Computed values

When CdO (Fm-3m) is calculated with DFT-LDA, the average volume per atom is 12 Å³/atom. When it is measured, the volume is 12.95 Å³/atom (diffraction).
We ran PET-MAD-S 1.6+D3(BJ) (machine-learned potential) on SrAu2F12 (P-4m2) and found that its average volume per atom is 16 Å³/atom.
When rock-salt YO is calculated with HSE, the average volume per atom is 14 Å³/atom.
We ran PET-OMat-S (machine-learned potential) on Cs2CeCl6 (P-3m1) and found that its average volume per atom is 35 Å³/atom. As measured, it has a volume of 32.48 Å³/atom (diffraction).
We ran GGA-PBEsol on HfTi3Si2 (Fmm2) and found that its average volume per atom is 16 Å³/atom.
We ran r²SCAN on ordered K0.2Na0.8Cl (Immm) and found that its average volume per atom is 24 Å³/atom.
We ran rVV10 on C10H12O8 (P-1) (at 1 GPa) and found that its average volume per atom is 9 Å³/atom. As measured, C10H12O8 (P-1) at ambient pressure has a volume of 9.75 Å³/atom (110 K, diffraction).
When Ca2Ta2O7 (Fd-3m) (-0.8% uniaxial strain along [111]) is calculated with HSE, the average volume per atom is 13 Å³/atom. As measured, unstrained Ca2Ta2O7 (Fd-3m) has a volume of 12.67 Å³/atom (diffraction).
We ran PET-OMat-S (machine-learned potential) on Na3TaSe3Te (Cmc21) and found that its average volume per atom is 28 Å³/atom.
When IrCo4Ni2 (R3m) (-3% biaxial strain in the (0001) plane) is calculated with PET-OMat-S (machine-learned potential), the average volume per atom is 11 Å³/atom.
When bcc Pb (-0.5% uniaxial strain along [001]) is calculated with r²SCAN, the average volume per atom is 31 Å³/atom. Experimentally, unstrained Pb (Fm-3m) has a volume of 30.33 Å³/atom (diffraction).
When UFe2Si2 (I4/mmm) is calculated with DFT-LDA, the average volume per atom is 14 Å³/atom.
We ran GGA-PBEsol on In3O (P6322) and found that its average volume per atom is 21 Å³/atom.
We ran DFT-LDA on zinc-blende SiC and found that its average volume per atom is 10 Å³/atom. In the lab, it shows a volume of 10.35 Å³/atom (diffraction).
We ran GGA-PBEsol on PtPd3P (C2/m) (+1% biaxial strain in the (001) plane) and found that its average volume per atom is 15 Å³/atom.
We ran MACE-MPA-0 (machine-learned potential) on Cs4Mg2Cd2Sb3As (Fmm2) (at 1.5 GPa) and found that its average volume per atom is 34 Å³/atom.